Calculated properties

compound & space group & system & method & remark & result & measured \\
\hline
NbTi$_5$ & #65 & - & PET-OMat-S (machine-learned potential) & - & lowest zone-centre optic mode frequency (negative when imaginary) -33.67 cm⁻¹ & - \\
NbBrCl & #156 & in the unit cell of VBrCl & DFT-LDA & doubtful: a missing or small moment may come from starting with too little spin, or none & lowest zone-centre optic mode frequency (negative when imaginary) 181.4 cm⁻¹ & - \\
In$_5$As$_4$Sb & #119 & uniaxially strained by +2.4% along [001], zero transverse strain & PET-OMAD-S+D3(BJ) (machine-learned potential) & without LO-TO splitting & maximum zone-center phonon frequency (no LO-TO splitting) 219 cm⁻¹ & - \\
cubic diamond (C) & - & shear strain of +1.12% between the [001] and [110] directions & N12 & - & static relative permittivity 6.5 & C (diamond, Fd-3m): static permittivity = 5.5 (undoped) \\
Al$_2$GaP$_2$As & #119 & uniaxial strain ∥ [110]: +1.5% & rSCAN & - & cell volume per atom 21.4 Å³ per atom & - \\
Ga$_2$InZr$_6$N$_3$ & #12 & - & MACE-MPA-0 (machine-learned potential) & without LO-TO splitting & maximum zone-center phonon frequency (no LO-TO splitting) 416 cm⁻¹ & - \\
In3Al2P2As3 & R3m & - & r²SCAN & - & m$_h$* (harmonic average over directions) 0.191 m₀ & - \\
HgSe & #160 & - & r²SCAN & - & cell volume per atom 29.6 Å³ per atom & HgSe (F-43m): volume = 28.07 Å³/atom (diffraction) \\
AuPd & #166 & - & r²SCAN & - & a-axis lattice constant 2.849 Å; c-axis length 13.83 Å; crystallographic density D$_x$ 15.55 g cm⁻³; mean nearest-neighbour distance 2.831 Å; mean Au–neighbor distance (12 nearest neighbors) 2.840 Å & - \\
MoF$_3$ & #167 & - & BLYP & not the ground state & net magnetic moment μ 0.75 Bohr magnetons per atom & - \\
ZnAg$_2$SiSSe$_3$ & #8 & under biaxial strain of -0.8% in the (100) plane & r²SCAN+D3(BJ) & - & cell volume per atom 22.6 Å³ per atom & - \\
AlBP$_2$ & #160 & - & GGA-PBEsol & without LO-TO splitting & maximum zone-center phonon frequency (no LO-TO splitting) 707 cm⁻¹ & - \\
InZnTiHf & #99 & under biaxial strain of +2.4% in the (001) plane & GGA-PBEsol & - & density of electronic states g(E) within roughly 0.2 eV on either side of the Fermi level 0.971 states/eV per atom; mean magnitude of the group velocity on the Fermi surface 2.449 10⁵ m/s; strain energy E$_s$ 6.611 meV per atom; average in-plane stress (tensile positive) 1.716 GPa & - \\
Mg$_2$Ba$_2$TeSe$_3$ & #6 & - & GGA-PBEsol & - & formation energy per atom -1.46 eV/atom & - \\
GaScO$_3$ & #194 & - & r²SCAN & without LO-TO splitting & maximum zone-center phonon frequency (no LO-TO splitting) 692 cm⁻¹ & - \\
Bi$_2$GaInS$_2$ & #8 & - & HSE06+D3(BJ) & - & computed band gap 0.76 eV & - \\
MoNb3C2N2 & P4/mmm & - & PET-OMat-S (machine-learned potential) & - & formation energy per atom -0.55 eV/atom & - \\
SnTe2 & P21/c & - & DFT-LDA & - & lowest zone-centre optic mode frequency (negative when imaginary) 26.80 cm⁻¹ & - \\
HfSSe & #156 & under biaxial strain of -1.5% in the (0001) plane & r²SCAN+D3(BJ) & - & cell volume per atom 23.1 Å³ per atom & - \\
SnInNi & #46 & - & PET-OMat-S (machine-learned potential) & - & bulk elastic modulus 81 GPa & - \\
Sn$_2$Ge$_2$SSe$_3$ & #160 & uniaxial strain ∥ [11$\bar{2}$0]: -1.5% & GGA-PBEsol & doubtful: it relaxed to a cell whose proportions differ from the given one's by over 8% & strain energy E$_s$ 1.042 meV per atom; σ$_{uniaxial}$ (tensile > 0) -0.967 GPa & - \\
CuNiRuTa & #47 & - & GGA-PBEsol & doubtful & mean magnitude of the group velocity on the Fermi surface 3.519 10⁵ m/s & - \\
AgTi$_3$ & #223 & under biaxial strain of -3% in the (001) plane & HSE & - & cell volume per atom 16.1 Å³ per atom & unstrained AgTi3 (P4/mmm): volume = 17.31 Å³/atom (diffraction) \\
GaAl2Bi3 & Pmn21 & - & GGA-PBEsol & - & cell volume per atom 32.0 Å³ per atom & - \\
LaGe2TaO8 & I-4 & - & r²SCAN & without LO-TO splitting & maximum zone-center phonon frequency (no LO-TO splitting) 793 cm⁻¹ & - \\
BeGaB & F-43m & - & GGA-PBEsol & - & Poisson's ratio (Hill) 0.203; longitudinal wave velocity of the polycrystalline aggregate 7.711 km s⁻¹; speed of sound (shear waves, polycrystal) 4.709 km s⁻¹; elastic-constant Debye temperature T$_D$ 714.4 K & - \\
LaSeO3F & P-1 & -3% uniaxial strain along [001] & G0W0+BSE & doubtful & binding energy E$_{bind}$ of the lowest momentum-direct exciton 1.723 eV; excitation energy of the lowest-lying bright excitonic state 5.788 eV; RI at 589 nm (incl. excitons) 1.739 & - \\
W$_2$Cr & #12 & - & TPSS & doubtful: it includes the strain energy of another functional's geometry & formation energy per atom 0.08 eV/atom & - \\
Sc$_4$Ba$_3$O$_9$ & #148 & under biaxial strain of +4.5% in the (11$\bar{2}$0) plane & GGA-PBEsol & - & strain energy E$_s$ 44.34 meV per atom; average in-plane stress (tensile positive) 10.41 GPa & - \\
Zn$_5$Cd$_3$S$_5$Se$_3$ & #156 & - & GGA-PBEsol & - & elastic-constant Debye temperature T$_D$ 263.7 K & - \\
NbWSbP & Imm2 & - & PET-OMat-S (machine-learned potential) & - & formation energy per atom -0.17 eV/atom & - \\
NbNi$_2$PO$_7$ & #8 & - & HSE & not the ground state & crystallographic density D$_x$ 4.485 g cm⁻³; mean nearest-neighbour distance 1.727 Å; a-axis lattice constant 6.361 Å; lattice parameter b 8.457 Å; c-axis length 4.969 Å; conventional unit cell angle β 101.9 ° & - \\